DFT results

r2SCAN run on Lu2NbO5(OH) (space group P-1, #2), spin-paired calculation finished: density = 8.03 g/cm³
r2SCAN+rVV10 run on PbZrF8 (space group P-1, #2) finished: net moment = 0.00 μB per atom
r2SCAN run on LiCuO2 (space group Pmmn, #59) finished: volume = 8.5 Å³ per atom
PBEsol run on SmInSn2 (space group P4/mmm) finished: energy to lift an f electron into the empty bands, in the Hubbard-I limit = 5.9 eV
r2SCAN+rVV10 run on Sc2GeF8 (space group Imm2, #44) finished: density = 3.18 g/cm³, energy above competing phases = 23 meV/atom, cohesive energy = 5.48 eV/atom
a fit to the RPA's screening (on r2SCAN's bands) run on LuScCl3 (space group C2/m, #12) finished: inverse range of the screening = 1.27 Å⁻¹
r2SCAN run on Hf2TaN3 (space group P63/mmc) finished: volume = 11.2 Å³ per atom
HSE06 run on KZnCrO3 (space group R3m) finished: calculated band gap = 4.19 eV
HSE06 run on LaWN3 (lanthanum tungsten nitride) (space group Pna21, #33) finished: calculated band gap = 1.44 eV [lab value: LaWN3 (R3c): band gap = 1.2 eV (powder)]
r2SCAN+U run on Na3Li3Cr2F12 (space group Ia-3d, #230) finished: energy of formation = -3.13 eV per atom
r2SCAN run on Co3Se2S (space group Cmme) (remark: the magnetic order is undecided) finished: net moment = 0.00 μB per atom
r2SCAN run on MgFe3Co3P4 (space group P-6m2) finished: energy of formation = -0.43 eV per atom